Calculated properties

According to PBE0, chalcopyrite ZnSiAs$_2$ (I$\bar{4}$2d) has an electronic permittivity of 10.0. Experimentally, it has an electronic permittivity of 10.308 (in the basal plane). At the DFT (LDA) level, rocksalt CaSe (Fm$\bar{3}$m) shows an elastic constant C33 of 133 GPa, an elastic constant C44 of 28.8 GPa and an elastic constant C66 of 28.8 GPa. According to r2SCAN+D3, orthorhombic Ta$_3$N$_5$ has a volume of 12.7 Å³/atom. In the lab, it shows a volume of 12.73 Å³/atom (diffraction). According to rev-vdW-DF2, α-CdSO4 has a computed least direct gap of 3.46 eV. At the DD-RSH-CAM with spin-orbit coupling level, monoclinic WO$_3$ (P2$_1$/c) (structure relaxed at the r²SCAN level) shows a computed least direct gap of 3.69 eV. As measured, it has a smallest direct gap of 3.5 eV (direct optical gap, photoelectrochemical). At the revPBE+D3 level, chalcopyrite CuInTe$_2$ shows a bulk modulus of 51 GPa. In the lab, it shows a bulk modulus of 36 GPa. According to DFT (PBEsol), cesium copper zirconium sulfide (CsCuZrS$_3$) (Cmcm) has a lattice constant a of 3.736 Å, a lattice constant b of 15.243 Å and a lattice constant c of 9.718 Å. When it is measured, a = 3.781 Å (single crystal, 293 K, single-crystal X-ray diffraction, on the paper's own axes). According to SCAN, calcium oxide (CaO) has a lattice constant a of 4.782 Å. In experiments on CaO (Fm-3m), a = 4.797 Å (face-centred cubic). At the PET-OMATPES (a learned potential that was trained on r2SCAN), at its own relaxed structure and not DFT's level, β-Ti3Au (Pm-3n) shows a formation energy of -0.39 eV/atom. According to DFT (PBEsol), zinc-blende BP (F-43m) has an elastic constant C33 of 346 GPa, an elastic constant C44 of 188 GPa and an elastic constant C66 of 188 GPa. Experimentally, BP (F-43m) has a C44 of 160 GPa (zincblende, 298 K, Brillouin scattering). According to HSE06+D3, manganese tungsten oxide (MnWO4) (No. 13) (remark: D3 may have made this false) has a spin moment of Mn of 4.17 μB. Measurements on MnWO4 (P2/c) find an ordered moment of 4.5 μB (wolframite, monoclinic P2/c, for Mn, 9 K, neutron diffraction). At the r2SCANh level, gadolinium scandium oxide (GdScO$_3$) (Pnma) shows a computed least direct gap of 5.85 eV. At the DFT (r2SCAN) level, bismuth gallium oxide (Bi$_2$Ga$_4$O$_9$) (Pbam) shows a formation energy of -1.82 eV/atom. According to B3LYP, orthorhombic GeS$_2$ (remark: it relaxed far from the starting structure) has a lattice constant a of 11.116 Å, a lattice constant b of 23.290 Å and a lattice constant c of 8.588 Å. Measurements on it find a = 11.66, b = 22.34, c = 6.86 Å (diffraction, on the paper's own axes). According to DFT (r2SCAN), sodium aluminum fluoride (Na$_5$Al$_3$F$_{14}$) (P4/mnc) has a lattice constant a of 6.968 Å and a lattice constant c of 10.401 Å. Experimentally, Na5Al3F14 (P4/mnc) has a = 7, c = 10.39 Å (chiolite, powder, 298 K, X-ray diffraction). According to PBE0, lead manganese oxide (Pb$_2$MnO$_4$) (P$\bar{4}$2$_1$c) (cell and ions relaxed in r2SCAN+U) has a computed band gap of 3.18 eV. At the DFT (LDA) level, intermetallic LaRh (Cmcm) shows a volume of 22.0 Å³/atom. According to MS2, chalcopyrite LiInTe$_2$ has a volume of 33.1 Å³/atom. According to r2SCAN+D4, lithium vanadium oxide (LiV$_3$O$_8$) (P2$_1$/m) has a lattice constant a of 6.615 Å, a lattice constant b of 3.540 Å, a lattice constant c of 11.698 Å and a cell angle β of 104.54 degrees. According to DFT (r2SCAN), ZrTe$_3$O$_8$ (Ia$\bar{3}$) (geometry: r2SCAN-rVV10) has an electronic permittivity of 4.51. At the DFT (LDA) level, ZrSiS (P4/nmm) shows an elastic constant C33 of 251 GPa, an elastic constant C44 of 92.7 GPa and an elastic constant C66 of 145 GPa. At the revPBE level, RbY(TeO$_3$)$_2$ (Pnma) shows a volume of 20.9 Å³/atom. Experimentally, it has a volume of 17.90 Å³/atom (298 K, diffraction). At the revPBE+D3 level, cesium gadolinium mercury selenide (CsGdHgSe$_3$) (Cmcm) shows a computed least direct gap of 1.39 eV. As measured, CsGdHgSe3 (Cmcm) has a band gap of 2.53 eV (orthorhombic, single crystal, (001) face). At the DFT (r2SCAN) level, NaYTe$_4$O$_{10}$ (P4$_2$/nbc) shows a volume of 16.9 Å³/atom. As measured, it has a volume of 16.82 Å³/atom (298 K, diffraction).